DFT results

At the DFT (PBEsol) level, aluminum replacing magnesium (Al_{Mg}) (next to 1 Se and 3 Te) in Mg3SeTe2 in #44 (1 out of 15) (remark: doubtful) shows a net spin magnetisation per cell of 0.238 Bohr magnetons and a maximum local spin moment of 0.013 Bohr magnetons.

At the LAK level, a (110) slab of AlN (aluminum nitride) in #225 (21.5 Å thick layer) (remark: doubtful: it includes the strain energy of another functional's geometry) shows an E_surf of 3.4 J/m2.

At the DFT (PBEsol) level, a neutral iron monovacancy (V_{Fe}) in L10 NiFe in #123 (Fe-rich case, periodic cell with 32 atoms) shows a formation enthalpy of 2.1 eV.

According to DFT (r2SCAN), a (001) slab of TaW2 in #69 (6.8 Å thick layer) has a WF of 5.0 eV.

According to MACE-MPA-0 (machine-learned potential), a (100) slab of WVO4 in #65 (6.6 Å thick layer) has an E_surf of 1.2 J/m2.

At the MACE-MPA-0 (machine-learned potential) level, cadmium replacing magnesium (Cd_{Mg}) in CaMgNi4 in #216 (1 out of 4) shows a substitutional energy of 0.3 eV.

At the DFT (PBEsol) level, a neutral bismuth monovacancy (V_{Bi}) in Sc2BiO4Cl in #123 (simulation box of 32 atoms) shows an average outward displacement of the defect's nearest neighbors of 0.211 Å and a max. displacement of host atoms of 0.211 Å.

According to PBE0@PBE, a (100) slab of trirutile magnesium antimonate (7.1 Å thick layer) has a calculated band-gap energy of 4.3 eV. Measurements on bulk MgSb2O6 (P42/mnm) find an optical gap of 4.3 eV (powder, optical).

According to PBEsol+D3(BJ), the (11-20) surface of Ga2NAs in P3m1 (5.4 Å film) has a CBM depth below vacuum of 4.6 eV.

At the DFT (PBE) level, ZrAs2 (zirconium diarsenide) in #62 shows a cell volume per atom of 19 Å³/atom. Experimentally, it has a volume of 18.87 Å³/atom (diffraction).

At the DFT-LDA level, a (11-20) slab of SrCaBr4 in #166 (7.8 Å thick layer) shows an E_surf of 0.4 J/m2.

At the PBE+U level, a (11-20) slab of CuZnO2 in #156 (4.8 Å thick layer) (remark: doubtful: it includes the strain energy of another functional's geometry) shows an E_surf of 0.9 J/m2.

According to DFT (PBEsol), a neutral cobalt monovacancy (V_{Co}) in FeSi-type cobalt monosilicide (Si-rich case, periodic cell with 32 atoms) has a formation enthalpy of 0.2 eV.

At the WC level, oxygen replacing nitrogen (O_{N}) in TiMoN2 in #164 (1 out of 18) shows an average DOS within approximately ±0.4 eV of the Fermi level of 0.312 states/eV per atom.

According to DFT (r2SCAN), the (001) surface of B20 PtAl in P213 (7.4 Å film) has a WF of 4.6 eV.

According to revPBE, a neutral Pt-on-Li antisite in NaLiPt4 in F-43m (24-atom cell) has an average DOS within approximately ±0.4 eV of the Fermi level of 0.582 states/eV per atom.

At the HSE06@PBE level, a (100) slab of theta-alumina (11.6 Å thick layer) shows a calculated band-gap energy of 6.0 eV. When bulk Al2O3 (θ, C2/m) is measured, the band gap is 7.4 eV.

At the PET-OMat-S (machine-learned potential) level, RuNi2Si6 in #71 shows a modulus of rigidity (Hill average) of 45.22 GPa and a polycrystalline Young's modulus (Hill) of 123.9 GPa.

According to DFT (PBEsol), Pb2SnSe3 in #71 has a cell volume per atom of 28 Å³/atom.

According to revPBE, a (110) slab of VMn in #221 (8.0 Å thick layer) (remark: doubtful) has an average DOS within approximately ±0.2 eV of the Fermi level of 1.020 states/eV per atom.

According to DFT (r2SCAN), the (010) surface of orthorhombic MgSiN2 in Pna21 (9.7 Å film) has an E_surf of 2.2 J/m2.

At the DFT-LDA level, CdZn5S3O3 in P3m1 shows a cell volume per atom of 16 Å³/atom.

At the WC level, a (111) film of Rh (rhodium) (with a thickness of about 9 Å) shows a calculated band-gap energy of 0.0 eV.

At the DFT (PBE) level, CdFeO2 in #166 shows a degree of spin polarisation around EF of -94.04 % and a maximum local spin moment of 3.639 Bohr magnetons.